{"compound": "V5Al2C3", "space_group": "R-3m, rhombohedral", "method": "r2SCAN", "V/N [Å3/atom]": 11.2}
{"compound": "Hf2AgN", "space_group": "Cmcm", "method": "r2SCAN", "V/N [Å3/atom]": 15.7}
{"compound": "Sr3(BO3)2", "space_group": "R-3c", "experimental value": "volume 13.48 Å³/atom (diffraction)", "method": "PBEsol", "V/N [Å3/atom]": 13.2}
{"compound": "Hf6C5As2", "space_group": "R-3m, rhombohedral", "method": "r²SCAN+rVV10", "V/N [Å3/atom]": 14.8}